{"formula": "rhombohedral tantalum diselenide", "sg": "R-3m, no. 166", "case": "ε_[1-100] = +2.4%, uniaxial", "xc": "vdW-DF2", "V/N [A^3/atom]": 26, "experiment": "unstrained TaSe2 (P63/mmc): volume 21.75 Å³/atom (diffraction)"}
{"formula": "trigonal Sn4CuAgNi2", "sg": "P-3m1, no. 164", "xc": "DFT-PBEsol", "V/N [A^3/atom]": 18}
{"formula": "rhombohedral ZnScInO4", "sg": "R3m, no. 160", "case": "-2% (0001) biaxial strain", "xc": "PET-OMAD-S (machine-learned potential)", "V/N [A^3/atom]": 12}
{"formula": "Y2OsPt3Si4", "sg": "P-4m2", "xc": "DFT-r2SCAN", "V/N [A^3/atom]": 17}
{"formula": "cubic germanium tetrahydride", "sg": "I-43m, no. 217", "case": "at p = 1 GPa", "xc": "optB88-vdW", "V/N [A^3/atom]": 12}
{"formula": "monoclinic RuSe4", "sg": "C2/m, no. 12", "case": "+3% (001) biaxial strain", "xc": "rev-vdW-DF2", "V/N [A^3/atom]": 22}
{"formula": "tetragonal GaInAsSb", "sg": "P4/mmm, no. 123", "case": "at p = 1 GPa", "xc": "r²SCAN+rVV10", "V/N [A^3/atom]": 23}
{"formula": "AgAuGa2Te8", "sg": "P-1", "xc": "DFT-PBEsol", "V/N [A^3/atom]": 26}
{"formula": "CrRh3", "sg": "Pm-3m", "case": "+1% biaxial strain in the (001) plane", "xc": "DFT-r2SCAN", "remark": "doubtful", "V/N [A^3/atom]": 14}
{"formula": "hexagonal niobium(IV) carbide", "sg": "P-6m2, no. 187", "case": "ε_[0001] = +0.8%, uniaxial", "xc": "BEEF-vdW", "V/N [A^3/atom]": 12, "experiment": "unstrained NbC (Fm-3m): volume 11.16 Å³/atom (diffraction)"}
{"formula": "wolframite-type GaTaO4", "sg": "P2/c", "case": "+1% biaxial strain in the (001) plane", "xc": "DFT-HSE06", "V/N [A^3/atom]": 11}
{"formula": "Na3AsS4", "sg": "I-43m", "xc": "DFT (LDA)", "V/N [A^3/atom]": 20}
{"formula": "tetragonal Al3NiCuPt3", "sg": "I4mm, no. 107", "case": "-1% (100) biaxial strain", "xc": "EAM (force field)", "V/N [A^3/atom]": 14}
{"formula": "YVO4", "sg": "I41/amd", "xc": "DFT-HSE06", "V/N [A^3/atom]": 13, "experiment": "volume 13.28 Å³/atom (diffraction)"}
{"formula": "orthorhombic CuPbSrO2F2", "sg": "Cmcm, no. 63", "xc": "DFT-PBEsol", "V/N [A^3/atom]": 15}
{"formula": "rhombohedral TiFe3Bi3PbO12", "sg": "R3, no. 146", "xc": "DFT-PBEsol", "remark": "doubtful", "V/N [A^3/atom]": 12}
{"formula": "Al6BAs7", "sg": "R3m", "xc": "DFT-HSE06", "V/N [A^3/atom]": 22}
{"formula": "orthorhombic CuNiCoAl", "sg": "Pmmm, no. 47", "xc": "DFT-r2SCAN", "V/N [A^3/atom]": 11}
{"formula": "tetragonal ZnFeTa2", "sg": "P4/mmm, no. 123", "xc": "DFT-r2SCAN", "V/N [A^3/atom]": 15}
{"formula": "TiTa3Nb2Ru6", "sg": "P4mm", "xc": "DFT-PBEsol", "V/N [A^3/atom]": 15}
{"formula": "orthorhombic CuPt2Co2", "sg": "Imm2, no. 44", "xc": "EAM (force field)", "V/N [A^3/atom]": 13}
{"formula": "YCu4Al2", "sg": "I4/mmm", "case": "-2.4% biaxial strain in the (001) plane", "xc": "DFT-r2SCAN", "V/N [A^3/atom]": 14}
{"formula": "delafossite copper indium oxide", "sg": "R-3m, no. 166", "xc": "DFT (LDA)", "V/N [A^3/atom]": 13, "experiment": "volume 13.60 Å³/atom (diffraction)"}
{"formula": "tetragonal Cd4CaSr5", "sg": "P4/mmm, no. 123", "case": "+2% (001) biaxial strain", "xc": "SevenNet-0 (machine-learned potential)", "V/N [A^3/atom]": 38}
{"formula": "Fe3Co2Pt6Ni", "sg": "Amm2", "case": "at 1.5 GPa", "xc": "PET-OMat-S (machine-learned potential)", "V/N [A^3/atom]": 13}
{"formula": "tetragonal ZnBa3As2O", "sg": "P4/mmm, no. 123", "xc": "DFT-HSE06", "V/N [A^3/atom]": 33}
{"formula": "Pd6In2SnSb", "sg": "P-6m2", "xc": "DFT-PBEsol", "V/N [A^3/atom]": 18}
{"formula": "RbMgCrI6", "sg": "P312", "xc": "DFT-r2SCAN", "V/N [A^3/atom]": 43}
{"formula": "rhombohedral Ru2Ge3", "sg": "R-3c, no. 167", "case": "+1% (10-10) biaxial strain", "xc": "MACE-MPA-0 (machine-learned potential)", "V/N [A^3/atom]": 17, "experiment": "unstrained Ru2Ge3 (Pbcn): volume 14.68 Å³/atom (diffraction)"}
{"formula": "tetragonal CaSrSb", "sg": "I4/mmm, no. 139", "xc": "PET-MAD-S 1.6 (machine-learned potential)", "V/N [A^3/atom]": 34}
{"formula": "cubic AsTe", "sg": "Fm-3m, no. 225", "case": "ε_[001] = -0.5%, uniaxial", "xc": "DFT-r2SCAN", "V/N [A^3/atom]": 26}
{"formula": "rhombohedral TiPbH4", "sg": "R-3m, no. 166", "xc": "vdW-DF-cx", "V/N [A^3/atom]": 11}